Calculated properties

| compound | space group | case | experiment | theory | remark | result |
|---|---|---|---|---|---|---|
| monoclinic In6 S1 Se3 Te2 | Cm | - | - | r²SCAN+D3(BJ) | - | lattice constant a 20.79 Å; lattice constant b 4.095 Å; lattice constant c 10.04 Å; density 5.309 g/cm³; mean distance to the nearest neighbour 2.652 Å; β of the conventional cell 117.5 ° |
| Ga | Cmce | (010) surface, 7.7 Å film | Ga (Cmce): work function = 4.2 eV | PBE | - | work function 4.3 eV |
| monoclinic Ge2 Se3 Sn1 | Cm | - | - | PET-OMat-S (machine-learned potential) | - | volume 26 Å³ per atom |
| monoclinic Al1 In6(100) slab | C2/m | 17.5-Å-thick slab | - | PW91 | - | density of states within about 0.2 eV of the Fermi level 0.493 states/eV per atom |
| LaGaO3 | - | (100) film, about 8 Å thick, with Se for the outermost O | - | PBEsol | - | ionization energy 5.9 eV |
| Hf4NiP | P4/mcc | - | - | PET-OMat-S (machine-learned potential) | - | volume 18 Å³ per atom |
| Ba2Pb2Hf2ZrTiO12 | Fmmm | - | - | LDA | doubtful: it includes the strain energy of another functional's geometry | formation energy -3.2 eV per atom |
| trigonal Mg2 S3 Te3 Zn4 | P3m1 | neutral vacant Mg site (VMg) (site 2 of 2), 36-atom simulation cell | - | PBEsol | - | mean outward shift of the defect site's first shell of neighbours -0.029 Å; largest shift of a host atom 0.273 Å |
| ferroelectric orthorhombic ZrO2(100) slab | - | 10.5-Å-thick slab | ZrO2 (monoclinic, P21/c): mean surface energy = 1.9 J/m² (surface enthalpy, derived from experimental data) | PBEsol | doubtful: the cells may differ in a second way, such as a distortion that only some of them made, so their differences needn't come from the stated change | surface energy 1.4 J/m² |
| monoclinic Al3 In2 Mg3 O12 Sc1 | Cm | - | - | SevenNet-0 (machine-learned potential) | - | bulk modulus 154 GPa |
| rhombohedral Cl6 Ge1 Mn1 | R3 | isolated sheet, number of layers: 2 | - | PBEsol | - | ionization energy 6.2 eV |
| ullmannite-type PdSbTe(001) slab | - | 13.3-Å-thick slab | - | PET-OMat-S (machine-learned potential) | - | surface energy 0.4 J/m² |
| Mn1 Sb1 | - | slab cut parallel to the (10-10) plane, roughly 10 angstroms thick | - | LDA | - | magnetic moment 1.4 μB per atom |
| hexagonal Mo1 S1 Se1 | P63mc | isolated sheet, layer count 1 | - | r2SCAN | doubtful | electron affinity 4.5 eV |
| tetragonal Ge2 W1(001) slab | I4/mmm | 4.1-Å-thick slab | - | PBEsol | - | work function 4.6 eV |
| Cl1 K1 | - | Se replacing Cl (SeCl), sublattice concentration 1/16 | - | PBEsol | - | net spin moment of the cell 1 μB |